[PBE] Th3Ni3Bi4 (I-43d): density = 11.92 g/cm³, cohesive energy = 4.98 eV/atom
[PBEsol] MnRhPtZn (P4mm): largest atomic moment = 3.46 μB, magnetisation = 0.00 T, size of the spin polarisation at Fermi level = 0.0 %, lead of parallel spins over the best other order = -76 meV per magnetic atom
[r2SCAN+rVV10] TiOsAs (P4/nmm): net moment = 0.00 μB/atom
[PBE] Eu2MgPd2 (Immm): bulk modulus = 53 GPa
[r2SCAN+rVV10] K2Ti5O8N2 (C2/m): density = 3.82 g/cm³, energy above competing phases = 55 meV/atom, cohesive energy = 6.25 eV/atom
[HSE06] Cs2S3 (dicesium trisulfide) (Cmc21): computed band gap = 2.42 eV
[PBE] NbIr2B2 (Cc): energy of formation = -0.50 eV/atom
[r2SCAN] MgAuSb (F-43m): volume = 22.6 Å³/atom
[r2SCAN+U] Sr2VMoO6 (Fmm2): volume = 12.2 Å³/atom
[r2SCAN] TiMoC2 (P63/mmc), nonmagnetic calculation: energy of formation = -0.63 eV/atom
[r2SCAN] CaSi2CN2 (Cm): volume = 11.5 Å³/atom
[PBE] TbPt2B (P6222): density = 14.01 g/cm³, energy above competing phases = -69 meV/atom, states at Fermi level = 0.23 per eV per atom
[r2SCAN+rVV10] β-copper(I) bromide: volume = 22.2 Å³/atom; vs observed: volume 23.77 Å³/atom (diffraction)
[PBEsol+DMFT at 600 K, paramagnetic] FeOCl (iron oxychloride) (Pmmn), double counting: following, kelvin: 600: gap of the paramagnet by DMFT = 3.9 eV, paramagnet's largest lasting local moment along one axis by DMFT = 4.7 μB, largest instantaneous local moment along one axis by DMFT = 4.74 μB; vs observed: FeOCl (Pmmn): band gap 1.9 eV
[r2SCAN] CsRbNaAs7 (P1): net moment = 0.00 μB/atom
[r2SCAN] Tl3BS3 (C2/c): density = 6.24 g/cm³, energy above competing phases = 27 meV/atom, cohesive energy = 3.54 eV/atom